r2SCAN run on monoclinic MgSbS2Br (C2/m) finished: calculated Eg (direct) = 2.193 eV
HSE06 run on Cd6ZnS7 (R3m) finished: calculated Eg (direct) = 2.163 eV
HSE06 run on monoclinic Rb2CsKAg4S4 (C2/m) finished: calculated Eg (direct) = 1.335 eV
DD-r2SCANH run on kesterite Ag2ZnGeS4 finished: calculated Eg (direct) = 2.458 eV [measured: Ag2ZnGeS4 (tetragonal, I-42m): band gap = 2.5 eV]
HISS run on triclinic TlIn3H4O4 (P1) finished: calculated Eg (direct) = 1.717 eV
BEEF-vdW run on trigonal ordered ZnS0.5Te0.5 (P3m1) finished: calculated Eg (direct) = 0.299 eV
PBEsol run on monoclinic CuAlGaS3Br (Cm), +1.5% shear strain between [001] and [010] finished: calculated Eg (direct) = 1.179 eV
rSCAN run on trigonal CsKAsH (P3m1), on the lattice of CsKPH finished: calculated Eg (direct) = 1.325 eV
DD-r2SCANH run on Cu2InGaO4 (P2/m) finished: calculated Eg (direct) = 2.409 eV
DSH run on monoclinic scandium tantalate (C2/m) finished: calculated Eg (direct) = 7.301 eV
GW (G₀W₀@r2SCAN) run on RbScO2 (P63/mmc), at 1.5 GPa finished: calculated Eg (direct) = 6.088 eV
HSE06 run on monoclinic ordered HfS1.5Se0.5 (Pm) finished: calculated Eg (direct) = 1.765 eV
HSEsol run on NaH2N (P-421m) finished: calculated Eg (direct) = 4.043 eV
HSE06 run on tetragonal Ag2ScInS4 (I-4), +1.2% shear strain between [001] and [100] finished: calculated Eg (direct) = 2.686 eV
B3PW91 run on FeSi-type RuGe, +1% uniaxial strain along [110] (remark: doubtful) finished: calculated Eg (direct) = 1.047 eV [measured: unstrained RuGe (B20 cubic, P213): band gap = 0.15 eV (ceramic, electrical resistivity)]
HSEsol run on beta-mercury sulfide, -1% uniaxial strain along [001] finished: calculated Eg (direct) = 0.313 eV, E_strain = 0.446 meV atom⁻¹, axial stress under uniaxial loading (tensile positive) = -0.470 GPa [measured: HgS (F-43m): optical gap = 0.54 eV (film, absorption edge from transmission and reflection)]